DFT results

crystal & space group & system & functional & remark & result & expt. \\
\hline
Cs$_{2}$LiBi & Cmcm & point defect $\mathrm{Sn_{Bi}}$, on 1 of 8 sublattice sites & r2SCAN & - & substitution energy 1.6 eV & - \\
Ni$_{4}$ZnO$_{5}$ & Immm & (001) surface plane, slab thickness = 14.6 Å & PBEsol & not the ground state; doubtful: the cells may be in different spin or electronic states, so their differences needn't come from the stated change & density of states within about 0.2 eV of the Fermi level 0.538 states/eV per atom; spin polarisation near the Fermi level -46.21 %; largest spin moment on one atom 1.486 μB & - \\
TiMo$_{3}$ & Fm-3m & - & AM05 & - & density of states within about 0.4 eV of the Fermi level 0.816 states/eV per atom & - \\
Y$_{2}$SnC & R-3m & (11-20) surface plane, slab thickness = 3.6 Å & SOGGA & doubtful: it includes the strain energy of another functional's geometry & surface energy 1.2 J/m2 & - \\
WAl$_{5}$ & P6$_{3}$22 & point defect $\mathrm{Co_{W}}$, with 25% cobalt & MN12-L & - & density of states within about 0.4 eV of the Fermi level 0.293 states/eV per atom & - \\
HfWSi & Pnma & - & PET-MAD-S 1.6 (machine-learned potential) & - & volume 16 Å³/atom & - \\
TiMo5IrAg & Pmm2 & - & LDA & - & density of states within about 0.4 eV of the Fermi level 1.010 states/eV per atom & - \\
Ba$_{2}$Au$_{2}$SnAs & P-6m2 & (11-20) surface plane, slab thickness = 4.6 Å & HSE06 & doubtful: it includes the strain energy of another functional's geometry & surface energy 0.6 J/m2 & - \\
AuInTe$_{2}$ & Pccm & nanosheet, number of layers: 2 & r2SCAN+D3(BJ) & - & ionization energy 5.6 eV & - \\
trirutile ZnTa$_{2}$O$_{6}$ & - & (001) surface plane, slab thickness = 4.6 Å & HSE06 & - & ionization energy 9.0 eV & - \\
YCuMoWO$_{8}$ & P1 & - & r2SCAN & - & density 6.072 g/cm³; mean distance to the nearest neighbour 1.868 Å; lattice constant a 4.987 Å; lattice constant b 6.021 Å; lattice constant c 6.029 Å; mean distance from W to its 6 nearest neighbours 1.963 Å & - \\
HfZrAg & P4/mmm & (110) surface, 6.8 Å film & r2SCAN & - & density of states within about 0.2 eV of the Fermi level 1.409 states/eV per atom & - \\
Ba$_{2}$MgS$_{2}$I$_{2}$ & I4/mmm & (100) surface plane, slab thickness = 5.0 Å & HSE06 & - & theoretical smallest direct gap 3.902 eV & - \\
Cu$_{4}$Zn$_{5}$ & I4/mmm & (110) surface plane, slab thickness = 11.2 Å & SevenNet-l3i5 (machine-learned potential) & - & surface energy 1.1 J/m2 & - \\
Mg$_{6}$YAg$_{4}$ & P-6m2 & neutral point defect $\mathrm{V_{Mg}}$ (4-fold site), 33-atom supercell, elemental reference states & LDA & - & defect formation energy 1.2 eV & - \\
Fe$_{4}$Ir$_{2}$GaGe & P-4m2 & - & r2SCAN & - & density of states within about 0.4 eV of the Fermi level 0.500 states/eV per atom; spin polarisation near the Fermi level -30.05 %; largest spin moment on one atom 2.945 μB & - \\
Sc$_{2}$Co$_{2}$GeSi & P4mm & - & LDA & - & density of states within about 0.4 eV of the Fermi level 0.795 states/eV per atom & - \\
CePdSb$_{2}$ & P4/nmm & neutral point defect $\mathrm{V_{Pd}}$, 32-atom supercell, elemental reference states & MACE-MPA-0 (machine-learned potential) & - & defect formation energy 1.1 eV & - \\
Sc$_{3}$Pd$_{12}$Sb & P4/mmm & - & r2SCAN+D3(BJ)-ATM+SOC & - & density of states within about 0.4 eV of the Fermi level 0.495 states/eV per atom & - \\
Ti$_{3}$Mo$_{2}$Co & P4/mmm & - & EAM (force field) & - & bulk modulus 154 GPa & - \\
IrNiO4 & P2/c & - & LDA & - & density of states within about 0.4 eV of the Fermi level 0.793 states/eV per atom; spin polarisation near the Fermi level 0.32 %; largest spin moment on one atom 0.176 μB & - \\
MgIn$_{2}$Po$_{4}$ & I-42m & (101) surface plane, slab thickness = 11.4 Å & HSE06 & - & mean distance to the nearest neighbour 2.839 Å; distance between the film's outermost nuclei 10.36 Å; shortest distance between two atoms 2.775 Å & - \\
Al$_{4}$P$_{2}$AsSb & P3m1 & - & PBEsol & without LO-TO splitting & top optical phonon 425 cm-1 & - \\
La$_{14}$InAl & P4/mmm & neutral point defect $\mathrm{Al_{i}}$, 32-atom supercell, elemental reference states & r2SCAN & - & defect formation energy -0.6 eV & - \\
Ru & R-3m & (11-20) surface, 5.4 Å film & HSE06 & - & theoretical band gap 0.0 eV & bulk Ru (P63/mmc): band gap 0 eV (a metal, no gap) \\
HgBi$_{2}$ & P-3m1 & (10-10) surface plane, slab thickness = 11.7 Å & HISS+SOC & - & density of states within about 0.2 eV of the Fermi level 0.356 states/eV per atom & - \\
shandite-type Pd$_{3}$Tl$_{2}$S$_{2}$ & - & point defect $\mathrm{Sn_{Tl}}$ (8-fold site), on 1 of 8 sublattice sites & TM & - & density of states within about 0.4 eV of the Fermi level 0.514 states/eV per atom & - \\
CsCu$_{3}$O$_{2}$ & P-3m1 & point defect $\mathrm{Ni_{Cu}}$, on 1 of 18 sublattice sites & PBEsol & - & substitution energy 0.5 eV & - \\
CsRb$_{3}$Hg$_{4}$ & P1 & - & HSE12s+SOC & - & density of states within about 0.4 eV of the Fermi level 0.549 states/eV per atom & - \\
RhGe$_{4}$ & P3$_{1}$21 & (10-10) surface plane, slab thickness = 14.3 Å & HISS & - & work function 4.6 eV & - \\
Pd$_{3}$PtGe$_{2}$ & C2/c & point defect $\mathrm{Bi_{Ge}}$, on 1 of 8 sublattice sites & PET-OMAD-S (machine-learned potential) & - & substitution energy 1.0 eV & - \\
CsBeCl$_{3}$ & C2/m & - & PET-OMat-S (machine-learned potential) & - & bulk modulus 9 GPa & - \\